Fe6Co5Ni in Cmmm by WC → density of states within about 0.4 eV of the Fermi energy 0.940 states/eV per atom, spin polarisation near the Fermi level -66.31 %, maximum local spin moment 2.773 μ_B
Mn₄HgO₈ in C2/m, with the lattice vectors of Mn₄ZnO₈ by revPBE (remark: doubtful) → density of states within about 0.4 eV of the Fermi energy 0.358 states/eV per atom, spin polarisation near the Fermi level 34.59 %
FeSn₂ in Fmmm by WC → density of states within about 0.4 eV of the Fermi energy 0.526 states/eV per atom, maximum local spin moment 1.659 μ_B; vs measured: FeSn2 (I4/mcm): ordered moment = 1.7 μB (for Fe, at 5 K)
ZrWB4 in P-6m2, +1.8% shear strain between [1-100] and [0001] by DFT (PBE) → density of states within about 0.4 eV of the Fermi energy 0.192 states/eV per atom, E(ε) − E(0) 1.988 meV/atom, τ 3.465 GPa
HfTi₅C₃N₃ in Cm, +3.6% isotropic strain within the (100) plane by vdW-DF-cx → density of states within about 0.4 eV of the Fermi energy 0.323 states/eV per atom
ZrWNi in Imma, opposite spins on successive (110) layers by r2SCAN meta-GGA → density of states within about 0.4 eV of the Fermi energy 1.040 states/eV per atom, maximum local spin moment 0.355 μ_B, energy with respect to the ferromagnetically initialized state 20.47 meV per Ni atom
Fe3PtNi8 in Pmmm, -1.5% biaxial strain in the (100) plane by DFT (PBEsol) → density of states within about 0.4 eV of the Fermi energy 0.899 states/eV per atom, spin polarisation near the Fermi level -55.15 %, maximum local spin moment 2.879 μ_B, E(ε) − E(0) 5.093 meV/atom, average in-plane normal stress (+ tensile, − compressive) -4.814 GPa
Zn₆Bi₃BrCl₂ in P31m by r2SCAN+D3(BJ) → density of states within about 0.4 eV of the Fermi energy 0.165 states/eV per atom
FeGa₄ in Im3̄m by PBE+rVV10L (remark: doubtful) → density of states within about 0.4 eV of the Fermi energy 0.765 states/eV per atom, G_VRH 53.23 GPa, VRH Young's modulus 135.3 GPa, elastic constant C11 165.4 GPa, elastic constant C12 65.10 GPa, elastic constant C44 55.39 GPa
Pb5Ge11 in P3m1, +3% biaxial strain in the (0001) plane, other dimensions held by r2SCAN meta-GGA (remark: doubtful: the k-mesh, or the interpolation on it, may be too coarse) → density of states within about 0.4 eV of the Fermi energy 0.162 states/eV per atom
HfWN₂ in P6̄ by r2SCAN meta-GGA → density of states within about 0.4 eV of the Fermi energy 0.142 states/eV per atom
ordered Hf₀.₅Zr₀.₅N in P6̄m2, under uniaxial strain of -3% in the [0001] direction, other dimensions fixed by r2SCAN meta-GGA → density of states within about 0.4 eV of the Fermi energy 0.217 states/eV per atom, σ_uniaxial (tensile > 0) -18.67 GPa